First-principles data

Formula & Space group & Case & Functional & Remark & Result & lab value \\
\hline
NaFe4Sb12 & Im-3 & - & PBEsol & - & density of electronic states g(E) within roughly 0.4 eV on either side of the Fermi level 0.714 states/eV per atom; spin polarization ratio near the Fermi energy -56.79 %; maximum local spin moment 0.746 μ_B & ordered moment 0.25 μB (for Fe) \\
ZrSn2SiO8 & Cmm2 & - & PBEsol & - & atomic volume 11.2 Å³/atom & - \\
stishovite (SiO2) & - & - & PBE & doubtful: it includes the strain energy of another functional's geometry & enthalpy of formation -2.52 eV/atom & formation enthalpy -3.0207 eV/atom (stishovite, 298 K) \\
VMoN2 & P63/mmc, hexagonal & (0001)-plane biaxial strain: +1.6%, cell clamped out of plane & PBE & - & density of electronic states g(E) within roughly 0.2 eV on either side of the Fermi level 0.331 states/eV per atom; E_strain 10.98 meV per atom; average in-plane stress (tensile positive) 11.54 GPa & - \\